DFT results

We ran DFT-PBEsol on AlInN2 (#160) (biaxial ε_∥ = -0.5%, (0001) plane) and found that its lattice parameter along the a axis is 3.282 angstrom, its c is 16.42 angstrom, its theoretical density is 5.526 g/cm³, its average nearest-neighbor distance ⟨d_NN⟩ is 1.947 angstrom, its shortest Al nearest-neighbour distance is 1.861 angstrom and its longest Al bond length in the first coordination shell is 1.975 angstrom.
When tetragonal lead titanium oxide is calculated with DFT-PBEsol, the lattice parameter along the a axis is 3.861 angstrom, the theoretical density is 7.925 g/cm³, the average nearest-neighbor distance ⟨d_NN⟩ is 1.991 angstrom and the longest O bond length in the first coordination shell is 1.967 angstrom. As measured, PbTiO3 (P4mm) has a = 3.889 Å (macedonite, tetragonal) and a density of 7.9 g/cm³ (single crystal).
We ran DFT-PBEsol on MgHgS2 (P-4m2) (-3% uniaxial strain along [001]) and found that its lattice parameter along the a axis is 4.162 angstrom, its c is 5.481 angstrom, its theoretical density is 5.054 g/cm³, its average nearest-neighbor distance ⟨d_NN⟩ is 2.468 angstrom, its shortest S nearest-neighbour distance is 2.444 angstrom and its longest S bond length in the first coordination shell is 2.541 angstrom.
We ran DFT-PBEsol on rocksalt strontium monosulfide (#225) (uniaxial [111] strain of +3.6%) and found that its lattice parameter along the a axis is 6.011 angstrom, its theoretical density is 3.666 g/cm³, its average nearest-neighbor distance ⟨d_NN⟩ is 3.005 angstrom, its shortest S nearest-neighbour distance is 3.005 angstrom, its longest S bond length in the first coordination shell is 3.005 angstrom and its mean lateral strain ε_lat is -0.976 %. In the lab, unstrained SrS (Fm-3m) shows a = 6.02 Å. In the lab, unstrained SrS (NaCl type, Fm-3m) shows a density of 3.7 g/cm³.
We ran DFT-PBEsol on K2S (Fm-3m) (at 6 GPa) and found that its lattice parameter along the a axis is 6.862 angstrom, its theoretical density is 2.267 g/cm³, its average nearest-neighbor distance ⟨d_NN⟩ is 2.971 angstrom, its shortest K nearest-neighbour distance is 2.971 angstrom, its longest K bond length in the first coordination shell is 2.971 angstrom and its change in cell volume is -17.32 %. Measurements on K2S (C1 (antifluorite), Fm-3m) at ambient pressure find a density of 1.805 g/cm³. Measurements on K2S (fluorite, Fm-3m) at ambient pressure find a = 7.39 Å (X-ray diffraction).
We ran DFT-PBEsol on GaAlAs2 (P3m1) (at 2 GPa) and found that its lattice parameter along the a axis is 3.976 angstrom, its c is 6.544 angstrom, its theoretical density is 4.570 g/cm³, its average nearest-neighbor distance ⟨d_NN⟩ is 2.438 angstrom, its shortest Ga nearest-neighbour distance is 2.443 angstrom and its longest Ga bond length in the first coordination shell is 2.449 angstrom.
When GaInN2 (#115) (uniaxial [001] strain of +1.2%) is calculated with DFT-PBEsol, the lattice parameter along the a axis is 3.319 angstrom, the c is 4.834 angstrom, the theoretical density is 6.626 g/cm³, the average nearest-neighbor distance ⟨d_NN⟩ is 2.015 angstrom, the shortest Ga nearest-neighbour distance is 1.974 angstrom and the longest Ga bond length in the first coordination shell is 1.974 angstrom.
When wurtzite zinc monoxide (#186) (uniaxial [0001] strain of +2%) is calculated with DFT-PBEsol, the lattice parameter along the a axis is 3.216 angstrom, the c is 5.330 angstrom, the theoretical density is 5.660 g/cm³, the average nearest-neighbor distance ⟨d_NN⟩ is 1.978 angstrom, the shortest Zn nearest-neighbour distance is 1.978 angstrom and the longest Zn bond length in the first coordination shell is 1.985 angstrom. As measured, unstrained ZnO (P63mc) has a = 3.24, c = 5.18 Å (298 K). As measured, unstrained ZnO (hexagonal, P63mc) has a density of 5.66 g/cm³.